crystal & symmetry & system & method & remark & bulk modulus [GPa] & observed \\
\hline
TaNiAl2 & I4/mmm & - & PET-OMat-S (machine-learned potential) & - & 139 & - \\
ordered AlAs₀.₅Sb₀.₅ & R3m, no. 160 & - & PBE+D3 & - & 59 & - \\
rock-salt InN & Fm-3m & on the lattice of ScN & GGA-PBEsol & - & 301 & InN (rock-salt, Fm-3m): bulk modulus = 163 GPa (high-pressure phase, zero-pressure value, energy-dispersive XRD) \\
CdBe₄SSe₄ & Imm2, no. 44 & - & GGA-PBEsol & - & 75 & - \\
B2 ScAl & Pm-3m, no. 221 & - & MS2 & - & 81 & - \\
HfSi3C2Ge2 & Cm & - & MACE-MPA-0 (machine-learned potential) & - & 106 & - \\
YScAlN3 & P3m1 & - & SevenNet-l3i5 (machine-learned potential) & - & 180 & - \\
CaPbTi2O6 & Pmm2 & - & SevenNet-0 (machine-learned potential) & doubtful: it relaxed to a cell whose proportions differ from the given one's by over 8% & 66 & - \\
ordered Mg₀.₅Zn₀.₅Ge₂O₅ & Amm2, no. 38 & - & r²SCAN & - & 193 & - \\
ZnSiN₂ & P3m1, no. 156 & - & GGA-PBEsol & - & 184 & - \\
face-centered cubic Ir & - & - & GFN1-xTB (tight binding) & - & 214 & bulk modulus = 362 GPa \\
MgCr₄Se₈ (magnesium chromium selenide) & R3m, no. 160 & - & MACE-MPA-0 (machine-learned potential) & doubtful & 38 & - \\
intermetallic SrHg & Pm-3m, no. 221 & - & GGA-PBE & - & 28 & - \\
delafossite AuAlO₂ & R-3m, no. 166 & - & SevenNet-0 (machine-learned potential) & - & 178 & - \\
Mg₃ZnN (magnesium zinc nitride) & Pm-3m, no. 221 & - & PET-OMat-S (machine-learned potential) & - & 74 & - \\
3C-GaP & - & - & MACE-MPA-0+D3(BJ) (machine-learned potential) & - & 83 & bulk modulus = 88.7 GPa \\